Simulation summary

When HfMoSi$_{4}$ (hafnium molybdenum silicide) (No. 123) is calculated with GGA-PBEsol, the ΔH$_{f}$ is -0.52 eV per atom.
We ran r2SCAN+SOC on TiMoC (titanium molybdenum carbide) (No. 160) and found that its density of states N(E) averaged over approximately E$_{F}$ ± 0.2 eV is 0.680 states/eV per atom and its Fermi velocity averaged over the Fermi surface is 2.608 10⁵ m/s.
We ran GGA-PBE on alpha-MgH$_{2}$ (No. 136) and found that its calculated energy band gap is 3.71 eV.
When ZnMgSSe (No. 25) (+1.6% biaxial strain in the (010) plane) is calculated with GGA-PBEsol, the atomic volume is 22.8 A^3/atom.
We ran r²SCAN on HgAl2S4 (Fd-3m) and found that its orientationally averaged effective hole mass (harmonic average) is 0.318 m_0.
Measurements on BN (F-43m) find a thermal conductivity of 760 W/(m K) (300 K). We ran PET-OMat-S+D3(BJ) (machine-learned potential) on BN (F-43m) and found that its orientation-averaged phonon thermal conductivity at 300 K is 800.1 W/(m·K) and its average lattice thermal conductivity of the isotopically pure crystal at 300 K is 1656 W/(m·K).
In experiments on BaF2 (Fm-3m) at ambient pressure, the volume is 19.86 Å³/atom (diffraction). We ran PET-OMAD-S (machine-learned potential) on cubic BaF2 (Fm-3m) (at 2.5 GPa) and found that its atomic volume is 18.7 A^3/atom.
As measured, BP (F-43m) has a shear modulus of 136 GPa, a Young's modulus of 362 GPa (polycrystal, nanoindentation), a C11 of 315 GPa (cubic, single crystal, 298 K), a C12 of 100 GPa (293 K) and a C44 of 160 GPa (zincblende, 298 K, Brillouin scattering). We ran GGA-PBEsol on cubic BP and found that its Hill-averaged shear modulus G$_{H}$ is 163.3 GPa, its modulus of elasticity (Hill average) is 370.7 GPa, its second-order elastic constant C$_{11}$ is 346.3 GPa, its second-order elastic constant C$_{12}$ is 80.88 GPa and its second-order elastic constant C$_{44}$ is 187.6 GPa.
We ran GGA-PBEsol on SrSn$_{2}$Si$_{2}$ (strontium tin silicide) (No. 164) (on the lattice of SrAl2Si2) and found that its ρλ product along [001] is 12.37 10⁻¹⁶ Ω m².
We ran GGA-PBEsol on HfSiC$_{2}$ (No. 115) (-1% uniaxial strain along [100]) and found that its wavenumber of the lowest-lying optical phonon at the Brillouin zone centre (negative if imaginary) is 207.5 cm^-1.
When the Ti-W compound TiW$_{7}$ (No. 229) is calculated with GGA-PBEsol, the 300 K electron mean free path is 23.82 nm.
We ran GGA-PBEsol on W$_{2}$N (tungsten nitride) (No. 141) (on the lattice of Ti2N) and found that its mean nearest-neighbor separation is 2.055 Å and its mean distance between the tungsten site and the 3 closest atoms is 2.131 Å.
Measurements on SnBaO3 (cubic perovskite, Pm-3m) find a highest zone-centre phonon of 723 cm⁻¹ (single crystal, LO3 mode, flux-grown, far-IR spectroscopy). We ran PET-OMAD-S (machine-learned potential) on cubic SnBaO$_{3}$ (No. 221) (at 20 GPa) (remark: without LO-TO splitting) and found that its ω$_{max}$(Γ) is 768 cm^-1.
We ran DFT-LDA on spinel Al$_{2}$ZnS$_{4}$ and found that its calculated minimum vertical band gap is 2.314 eV.
We ran HSEsol on AlBN$_{2}$ (No. 156) and found that its calculated minimum vertical band gap is 6.465 eV.
We ran GGA-PBEsol on Zr2NbB6 (R-3m) and found that its bulk modulus B$_{0}$ is 267 GPa.